First-principles data

## Sn4GeTe5 in I4
DFT (r2SCAN) results
remark: without LO-TO splitting
maximum zone-center phonon frequency (no LO-TO splitting): 144 cm⁻¹

## rhombohedral Mg2CdS2Se in R3m, under 2 GPa
hybrid DFT (HSE06) results
remark: without LO-TO splitting
maximum zone-center phonon frequency (no LO-TO splitting): 357 cm⁻¹

## Y2AlSi2 in Immm, +0.5% biaxial strain in the (001) plane
hybrid DFT (HSE06) results
remark: without LO-TO splitting
maximum zone-center phonon frequency (no LO-TO splitting): 374 cm⁻¹

## monoclinic AuRb3CsICl2 in Pm
DFT (PBEsol) results
remark: without LO-TO splitting
maximum zone-center phonon frequency (no LO-TO splitting): 124 cm⁻¹

## BaZn2As2 in P4/mmm
hybrid DFT (HSE06) results
remark: without LO-TO splitting
maximum zone-center phonon frequency (no LO-TO splitting): 162 cm⁻¹

## cubic PtTa3N in Pm-3m, constrained to the V3PtN lattice
DFT (r2SCAN) results
remark: without LO-TO splitting
maximum zone-center phonon frequency (no LO-TO splitting): 912 cm⁻¹

## rhombohedral CdMgO2 in R-3m
DFT (PBEsol) results
remark: without LO-TO splitting
maximum zone-center phonon frequency (no LO-TO splitting): 494 cm⁻¹

## IrBiS in Pca21
DFT (r2SCAN) results
remark: without LO-TO splitting
maximum zone-center phonon frequency (no LO-TO splitting): 342 cm⁻¹
lab value: IrBiS (P213): highest zone-centre phonon = 328.8 cm⁻¹ (single crystal, 295 K, Raman)

## HfSn2S6 in R-3, at 2 GPa
r2SCAN+D3(BJ) results
remark: without LO-TO splitting
maximum zone-center phonon frequency (no LO-TO splitting): 341 cm⁻¹

## CdCuSi in F-43m
DFT (LDA) results
remark: without LO-TO splitting
maximum zone-center phonon frequency (no LO-TO splitting): 276 cm⁻¹

## hexagonal ZnCaOSe in P63mc, constrained to the CaZnOS lattice
DFT (r2SCAN) results
remark: without LO-TO splitting
maximum zone-center phonon frequency (no LO-TO splitting): 644 cm⁻¹

## orthorhombic VCdCu2S2Se2 in Fmm2
SevenNet-l3i5 (machine-learned potential) results
remark: without LO-TO splitting
maximum zone-center phonon frequency (no LO-TO splitting): 369 cm⁻¹

## monoclinic InLaF4 in C2/c
DFT (PBEsol) results
remark: without LO-TO splitting
maximum zone-center phonon frequency (no LO-TO splitting): 482 cm⁻¹

## monoclinic SnPb3S4 in C2/m, under biaxial strain of +1.5% in the (001) plane
optPBE-vdW results
remark: without LO-TO splitting
maximum zone-center phonon frequency (no LO-TO splitting): 222 cm⁻¹

## trigonal CdAuLaSb2 in P3m1, constrained to the LaAuZnSb2 lattice
PET-MAD-S 1.6 (machine-learned potential) results
remark: without LO-TO splitting
maximum zone-center phonon frequency (no LO-TO splitting): 176 cm⁻¹

## Pd2CuIn in I4/mmm
PET-OMat-S (machine-learned potential) results
remark: without LO-TO splitting
maximum zone-center phonon frequency (no LO-TO splitting): 193 cm⁻¹

## tetragonal InNiPt2 in P4/mmm
DFT (PBEsol) results
remark: without LO-TO splitting
maximum zone-center phonon frequency (no LO-TO splitting): 205 cm⁻¹

## monoclinic Ca2Ba2SiGeSe8 in Pm
DFT (r2SCAN) results
remark: without LO-TO splitting
maximum zone-center phonon frequency (no LO-TO splitting): 446 cm⁻¹

## rhombohedral Ga2Y2ScN5 in R3m
MACE-MPA-0 (machine-learned potential) results
remark: without LO-TO splitting
maximum zone-center phonon frequency (no LO-TO splitting): 630 cm⁻¹

## tetragonal Cs2SCl4Br2 in I4/mmm
PET-OMat-S+D3(BJ) (machine-learned potential) results
remark: without LO-TO splitting
maximum zone-center phonon frequency (no LO-TO splitting): 326 cm⁻¹

## hexagonal BiSeBr in P63mc, (0001) plane strained biaxially by +2.25%, remaining dimensions unchanged
DFT (LDA) results
remark: without LO-TO splitting
maximum zone-center phonon frequency (no LO-TO splitting): 184 cm⁻¹
lab value: BiSeBr (Pnma): highest zone-centre phonon = 180 cm⁻¹ (film, Raman)

## hexagonal Nb4Se3S in P-6m2
DFT (PBEsol) results
remark: without LO-TO splitting
maximum zone-center phonon frequency (no LO-TO splitting): 377 cm⁻¹

## monoclinic PbK2STe in P21/m
DFT (PBEsol) results
remark: without LO-TO splitting
maximum zone-center phonon frequency (no LO-TO splitting): 285 cm⁻¹

## orthorhombic ZnCa2AsSb in Cmc21
SevenNet-0 (machine-learned potential) results
remark: without LO-TO splitting
maximum zone-center phonon frequency (no LO-TO splitting): 192 cm⁻¹